First-principles data

| Compound | Space group | System | Theory | Result | experiment |
|---|---|---|---|---|---|
| ordered Ga0.5Al0.5N | P3m1 | +2% isotropic strain within the (0001) plane | PET-OMat-S (machine-learned potential) | E_strained − E_unstrained 11.55 meV atom⁻¹; average in-plane stress (tensile positive) 7.936 GPa | - |
| intermetallic AgIn | P-6m2 | - | PET-MAD-S 1.6 (machine-learned potential) | volume 20.7 Å3/atom | - |
| vanadium dioxide | I4/mmm | - | DFT (PBE) | cell length a 9.876 angstrom; unit-cell parameter c 5.820 angstrom; density 1.941 g cm⁻³; nearest-neighbor distance averaged over all atoms 1.774 angstrom; shortest interatomic distance involving V 1.773 angstrom | VO2 (P21/c): density 4.65 g/cm³ |
| cubic SrHfO3 | Pm-3m | - | GW (G0W0@LDA) | calculated E_g (direct) 6.137 eV | SrHfO3 (Pnma): band gap 6.1 eV (film, spectroscopic ellipsometry) |
| tantalum tungsten selenide (TaWSe4) | - | two-dimensional structure, uniaxially strained in-plane by +0.5%, normal to a shortest lattice vector | PW91 | calculated band-gap energy 0.00 eV | - |
| Ca2SnGeF8 | P4mm | - | rVV10 | ΔE_f -3.11 eV atom⁻¹ | - |
| In2SeS | Pm | Pm order with 56% unlike pairs | PET-MAD-S 1.6+D3(BJ) (machine-learned potential) | energy relative to the Pm ordering with 50% unlike pairs -1.559 meV atom⁻¹ | - |
| cadmium zirconate | Pm-3m | - | DFT (PBEsol) | bulk modulus 169 GPa | - |
| Pb5C4Ge | P3m1 | - | r2SCAN+rVV10 | ΔE_f 1.24 eV atom⁻¹ | - |
| CdZnO2 | R3m | - | DFT (PBEsol) | volume 13.9 Å3/atom | - |
| GaAlCO | P3m1 | - | revPBE | volume 12.6 Å3/atom | - |
| ScGaO3 | R3c | at 2.5 GPa | DFT (PBE) | dilatation ΔV/V -1.425 % | - |
| lanthanum(III) oxide | P-4m2 | - | HSE06 hybrid DFT | calculated band-gap energy 3.56 eV | La2O3 (P-3m1): band gap 6.0 eV (approximate) |
| intermetallic Co2IrAl | C2/m | with the lattice vectors of Co2NiAl | DFT (PBEsol) | nearest-neighbor distance averaged over all atoms 2.445 angstrom; ⟨d_NN⟩ (Ir site, 12-fold coordination) 2.499 angstrom | - |
| aluminium tantalate | Pbcn | uniaxially strained by +2% along [010] | DFT (PBE) | average electron effective mass 0.88 m_e | - |
| indium gallium aluminum oxide (In2GaAlO6) | R3 | - | DFT (PBE) | calculated E_g (direct) 2.005 eV | - |